Computed values

MoSe7TeW3 [Cm], neutral Se vacancy defect (site 3 of 7), supercell size: 24 atoms, reference: pure elements | rVV10 | formation enthalpy: 3.1 eV
LaTh3Zn2 [Fmm2], (110)-oriented surface, 4.8 Å thick | PBEsol | work function φ: 3.3 eV
Ru2TaTi [P4/mmm], (110)-oriented surface, 6.5 Å thick | rev-vdW-DF2 | work function φ: 4.8 eV
GePdTi [P-62m], (10-10)-oriented surface, 13.2 Å thick | PBEsol | density of states within about 0.2 eV of the Fermi energy: 0.537 states/eV per atom
InN4Sc3 [Pmmm], neutral N vacancy defect (site 2 of 3), supercell size: 32 atoms, reference: pure elements | LDA | formation enthalpy: 2.6 eV
HfO6Sr2Ti [I4/m] | PBE | heat of formation: -3.2 eV/atom
GePbSn2 [P3m1], (11-20)-oriented surface, 9.0 Å thick | LDA (remark: doubtful) | work function φ: 4.1 eV
CoF4Na [Cmmm], (010)-oriented surface, 3.6 Å thick | PET-OMat-S (machine-learned potential) | specific surface energy: 0.2 J m-2
GaAl5N6 [R3], neutral Al vacancy (site 1 of 3), 48-atom cell | PBE | total spin magnetic moment of the cell: 3 μB | maximum local spin moment: 0.421 μB
Ni4Pd [C2/m], (100)-oriented surface, 3.6 Å thick | PBEsol | net spin moment: 0.7 μ_B/atom
C5Hf2Ta3 [C2/m] | PBE | unit cell dimension a: 10.13 Å | cell length b: 4.547 Å | c lattice constant: 7.164 Å
Mg8S4Se3Te [P3m1], neutral interstitial Te, supercell size: 48 atoms, reference: pure elements | PBE | formation enthalpy: 1.8 eV
MgSe2Zn [R-3m], (10-10)-oriented surface, 4.4 Å thick | r²SCAN | calculated smallest direct gap: 0.395 eV
Al5As6In [P3m1], neutral Al vacancy defect (site 3 of 5), 48-atom simulation cell | PBEsol (remark: doubtful: the moment doesn't fit the electron count, so bands are partly filled on this k-mesh) | total spin magnetic moment of the cell: 0.779 μB | maximum local spin moment: 0.138 μB
ZrTi5N6 [C2/m], (100) surface, 6.4 Å film | r²SCAN+rVV10 | work function φ: 2.9 eV
CdTe2Zn [P3m1], (11-20)-oriented surface, 9.0 Å thick | PW91 | conduction band minimum below the vacuum level: 3.8 eV
AgF4La [R-3m] | SevenNet-l3i5 (machine-learned potential) (remark: without LO-TO splitting) | highest-frequency Γ mode without LO–TO splitting: 397 cm-1
Cs2S3 [Cmc21], (100)-oriented surface, 7.8 Å thick | vdW-DF-C09 (remark: doubtful: it includes the strain energy of another functional's geometry) | specific surface energy: 0.3 J m-2
Cd5HgS3Se3 [Pm] | HSE06 | calculated energy band gap: 1.3 eV
HfO4Ti [C2/m], (100)-oriented surface, 10.0 Å thick | PBEsol | VBM depth below vacuum: 6.0 eV
vacancy-ordered double perovskite Cl6Cs2Zr | PET-OMat-S (machine-learned potential) | mean atomic volume: 35 Å³/atom [measured: volume = 31.50 Å³/atom (diffraction)]
AsGa3N2 [Cmc21], neutral interstitial F atom, supercell size: 36 atoms, reference: pure elements | SevenNet-0+D3(BJ) (machine-learned potential) | formation enthalpy: -2.6 eV
Al2CTe [R3m], neutral C vacancy defect, supercell size: 28 atoms, reference: pure elements | MACE-MPA-0+D3(BJ) (machine-learned potential) | formation enthalpy: 0.6 eV
AgInSe2 [P4/nmm], neutral In-on-Ag antisite, 32-atom simulation cell | PBEsol | density of states within about 0.4 eV of the Fermi energy: 0.283 states/eV per atom
I2N2NbW [Cm] | PBE+D3(BJ) | unit cell dimension a: 11.94 Å | cell length b: 3.256 Å | c lattice constant: 5.632 Å | density ρ: 8.558 g/cc | average distance from each atom to its closest neighbor: 2.308 Å | conventional unit cell angle β: 98.19 degrees
FeNi [P-6m2] | PBE (remark: doubtful: it includes the strain energy of another functional's geometry) | heat of formation: 0.0 eV/atom
Pd2Si [Pnma] | r²SCAN | unit cell dimension a: 6.347 Å | cell length b: 3.678 Å | c lattice constant: 7.301 Å
face-centered cubic Co | PBE | net spin moment: 1.6 μ_B/atom [measured: net moment = 1.75 μB/atom (extrapolated to 0 K, by extrapolation from cubic alloys)]
CdCl4Mn [C2/m] | LDA | net spin moment: 0.8 μ_B/atom
zinc-blende CdTe [F-43m], (110) surface, 7.0 Å film | LDA | conduction band minimum below the vacuum level: 4.0 eV [measured: CdTe (F-43m): electron affinity = 4.28 eV (p-type)]
MgO4Zn3 [Amm2], neutral Zn-on-Mg antisite, supercell size: 32 atoms, reference: pure elements | MACE-MPA-0 (machine-learned potential) | formation enthalpy: 2.4 eV
InTe [Fm-3m], (001) surface, 18.5 Å film | PBEsol | work function φ: 4.3 eV